Simulation summary

- tetragonal MgCoGe (No. 129), +1.5% (001) biaxial strain, out-of-plane dimension fixed: r²SCAN computed VBM–CBM gap 0.00 eV
- NiSiGe (Pmn21), on the lattice of PtSiGe: PBEsol+DMFT computed VBM–CBM gap 0.00 eV
- cubic CaAg2In (No. 225), under an applied pressure of 6 GPa: HSE computed VBM–CBM gap 0.00 eV
- FeSi (Pm-3m), +3% biaxial strain in the (001) plane, other dimensions held: HISS computed VBM–CBM gap 0.00 eV [lab value: unstrained FeSi (cubic B20, P213): band gap = 0.07 eV (single crystal, 10 K, infrared reflectivity with Kramers-Kronig analysis)]
- monoclinic La3As2 (No. 12): HSE computed VBM–CBM gap 0.00 eV
- SrVF6 (R-3m), -1% biaxial strain in the (11-20) plane: r²SCANh computed VBM–CBM gap 2.25 eV
- monoclinic Mg2Cd2Zn2Te5Se (No. 6): HSE computed VBM–CBM gap 1.95 eV
- cubic TiRuFeGe (No. 216): GGA-PBEsol (remark: doubtful: the gap is so narrow that the bands may be crossed or inverted) computed VBM–CBM gap 0.08 eV
- monoclinic C2F4S2 (No. 14): mBEEF computed VBM–CBM gap 3.64 eV
- InGaAl3P5 (R3m): DD-RSH-CAM computed VBM–CBM gap 1.91 eV
- GaS (R-3m), -3% uniaxial strain along [11-20], other dimensions held: HSE06+D3(BJ) computed VBM–CBM gap 2.37 eV [lab value: GaS (3-layer polytype, R-3m): band gap = 2.55 eV (film, room-temperature photoluminescence)]
- 1T-HfS2: evGW0@PBEsol computed VBM–CBM gap 2.29 eV [lab value: band gap = 1.96 eV (1T octahedral layered)]
- tetragonal BaZrCo2 (No. 123): HSE12s computed VBM–CBM gap 0.00 eV
- YScAl2N4 (P2/m), +2.4% biaxial strain in the (001) plane: GGA-PBEsol computed VBM–CBM gap 0.60 eV
- trigonal TaMo3Se7Te (No. 156), under an applied pressure of 3 GPa: HSE06+D3(BJ) computed VBM–CBM gap 0.00 eV
- L12 Ni3Fe (Pm-3m), -1.2% biaxial strain in the (001) plane: optB88-vdW computed VBM–CBM gap 0.00 eV
- trigonal MoHgInF6 (No. 149), in the unit cell of MoZnInF6: GW (G₀W₀@r²SCAN) computed VBM–CBM gap 2.20 eV
- MgHgSe2 (I-42d): SCAN0 computed VBM–CBM gap 2.42 eV
- Sr3La3P3TeSe2 (Cm): HSE computed VBM–CBM gap 1.59 eV
- orthorhombic Cd2Zn2SSe3 (No. 38): HSE computed VBM–CBM gap 1.84 eV
- rhombohedral Ta2NbWO6 (No. 146): HSE computed VBM–CBM gap 0.00 eV
- rhombohedral Sc3In2Al2N7 (No. 166): GGA-PBEsol computed VBM–CBM gap 0.63 eV
- monoclinic FeAlO4 (No. 14): HSE12s (remark: not the ground state) computed VBM–CBM gap 0.00 eV
- orthorhombic SnO (No. 31), applied [100]–[010] shear of +2.25%: HSE computed VBM–CBM gap 2.08 eV [lab value: unstrained SnO (P4/nmm): band gap = 0.7 eV (indirect, optical absorption)]
- CaAuAs (P-6m2), +1.5% uniaxial strain along [1-100]: MN12-SX computed VBM–CBM gap 0.00 eV
- LaNi3Zn2 (Cmmm): SG4 computed VBM–CBM gap 0.00 eV
- trigonal ZrP2O6F2 (No. 164): vdW-DF-cx computed VBM–CBM gap 3.95 eV
- SrLaNO (R3m): vdW-DF2 computed VBM–CBM gap 1.69 eV
- triclinic Al3In2P4Sb (No. 1): HSE computed VBM–CBM gap 2.12 eV
- rhombohedral ordered YTe0.5Se0.5 (No. 160), +1.5% [11-20] uniaxial strain: HSE12s computed VBM–CBM gap 0.00 eV
- orthorhombic W3S8O (No. 65), under an applied pressure of 8 GPa: GGA-PBEsol computed VBM–CBM gap 0.00 eV
- tetragonal Mg3Ti2Ru (No. 123), in the unit cell of Mg3Sc2Ru: HSE computed VBM–CBM gap 0.00 eV